Calculated properties

Compound  Space group  Case  Functional  Remark  Result  experimental value
Ta3ReSe8 (tantalum rhenium selenide)  Imm2  As-on-Se substitution (As_Se) (site 3 of 4), 12.5% As doping  v2-sregTM  -  density of states N(E) averaged over approximately E_F ± 0.4 eV 0.396 states/eV per atom  -
CdHg2Se2Te (100) surface  Cmc2_1  thickness t = 6.6 Å  r²SCAN+D3(BJ)-ATM  -  CBM depth below vacuum 4.0 eV  -
aluminum phosphide  P4_2/mnm  Se-on-P substitution (Se_P), 1 out of 32  PET-OMAD-S (machine-learned potential)  -  substitution energy E_sub -0.5 eV  -
intermetallic Mn5Al8  R3m  Ni-on-Al substitution (Ni_Al) (next to 8 Al and 4 Mn), 1 out of 16  r2SCAN  doubtful: the cell isn't fully relaxed  substitution energy E_sub -0.8 eV  -
IrAgCu6  P4/mmm  -  LDA  -  density of states N(E) averaged over approximately E_F ± 0.4 eV 0.597 states/eV per atom  -
Hf2Ti2SnS10 (hafnium titanium tin sulfide)  C2/m  -  r²SCAN+rVV10+SOC  doubtful  CBM effective mass 0.74 mₑ  -
B20 iron germanide  P2_13  -  PBEsol  -  calculated VBM–CBM gap 0.0 eV  band gap 0 eV (a metal, no gap)
Sr6Sb3O2 (101) surface  I4/mmm  thickness t = 9.7 Å  AM05  -  density of states N(E) averaged over approximately E_F ± 0.2 eV 0.750 states/eV per atom  -